Simulation summary

At the PBEsol level, Al2Ga2P2AsSb (Cm) (-0.5% biaxial strain in the (100) plane) shows a cell length a of 13.36 Å, a cell parameter along the b axis of 3.996 Å, a lattice constant c of 6.913 Å, a density of 4.132 g cm⁻³, an average nearest-neighbor distance of 2.404 Å and a minimum first-shell distance around As of 2.409 Å.
At the PBE level, CoIrGeSi (Pmm2) shows a magnetic moment of 0.16 μB per atom.
According to LDA, Ru2P (Fm-3m) has a volume of 13.6 Å³ per atom. When Ru2P (Pnma) is measured, the volume is 13.09 Å³/atom (diffraction).
According to PBEsol, Sb3Ga2P3As2 (R3m) has a density of 4.661 g cm⁻³, an average nearest-neighbor distance of 2.491 Å, a cell length a of 3.862 Å, a lattice constant c of 61.84 Å and a Sb-site bond length averaged over the 4 nearest neighbours of 2.816 Å.
According to PBE, IrFeP (Amm2) has a formation enthalpy of -0.35 eV atom⁻¹.
According to vdW-DF-cx, AlGa2As3 (I-4m2) has a G_VRH of 39.91 GPa, a modulus of elasticity (Hill average) of 99.84 GPa, an elastic tensor component C11 of 127.9 GPa, an elastic tensor component C12 of 24.15 GPa and an elastic tensor component C13 of 48.49 GPa.
According to PBE, TiHfN (Pmn2_1) (-1.6% strain applied along the [010] axis) has a volume of 14.0 Å³ per atom.
According to PBE, SnAl6ZnN8 (Pm) (-4.5% strain applied along the [010] axis) has a hole effective mass (harmonic mean over directions) of 0.681 m_e, a ΔE vs. the undeformed cell of 21.48 meV/atom and a uniaxial tensile stress (negative in compression) of -13.64 GPa.
At the PBE level, ReSnS4 (Imma) shows a magnetic moment of 0.06 μB per atom.
According to rSCAN, an atomically thin sheet of GaTe (uniaxial ε = -0.75% along the shortest lattice translation) has a calculated VBM–CBM gap of 1.85 eV.
According to PBEsol, CuInO2 (P4mm) has a volume of 12.1 Å³ per atom. When CuInO2 (R-3m) is measured, the volume is 13.60 Å³/atom (diffraction).
According to rev-vdW-DF2, MoPtTe4 (P-6m2) (under biaxial strain of +1% in the (0001) plane) (remark: doubtful) has a ΔE vs. the undeformed cell of 0.953 meV/atom.